Simulation summary

When AlVO4 in C2/m, #12 is calculated with HSE06 hybrid DFT, the theoretical Eg^dir is 3.92 eV. When TlI-type SnS is calculated with HSE06 hybrid DFT, the theoretical Eg^dir is 0.95 eV. In the lab, SnS (Pnma) shows a smallest direct gap of 1.23 eV (20 K, photoreflectance). When NaAl2Se3I in Cm, #8 is calculated with HSE06 hybrid DFT, the theoretical Eg^dir is 3.28 eV. When InPO4 in I41/amd, #141 is calculated with HSE06 hybrid DFT, the theoretical Eg^dir is 5.15 eV, the volumetric mass density is 5.27 g/cm^3 and the decomposition energy (negative if stable) is 58 meV per atom. As measured, InPO4 (orthorhombic, Cmcm) has a density of 4.9 g/cm³ (298 K). When CsIn(SeO3)2 in R-3m, #166 is calculated with HSE06 hybrid DFT, the theoretical Eg^dir is 5.40 eV. When beta-V2O5 is calculated with r2SCAN meta-GGA, the theoretical Eg^dir is 2.11 eV. Experiment gives V2O5 (Pmmn) a smallest direct gap of 2.3 eV (powder, diffuse reflectance). When Cu2AuVSe4 in P-42m, #111 is calculated with HSE06 hybrid DFT, the theoretical Eg^dir is 1.76 eV. When tetragonal zircon BiVO4 in I41/amd, #141 is calculated with HSE06 hybrid DFT, the theoretical Eg^dir is 3.67 eV. When BeAl2S4 in I-4, #82 is calculated with HSE06 hybrid DFT, the theoretical Eg^dir is 3.92 eV. We ran HSE06 hybrid DFT on Rb2BiSbTe4 in P2/m, #10 and found that its theoretical Eg^dir is 1.80 eV. We ran HSE06 hybrid DFT on 3R-ZrCl2 in R3m, #160 and found that its theoretical Eg^dir is 2.05 eV. When InTeCl in Pnnm, #58 is calculated with HSE06+D3, the theoretical Eg^dir is 2.62 eV, the volumetric mass density is 5.02 g/cm^3 and the decomposition energy (negative if stable) is -4 meV per atom.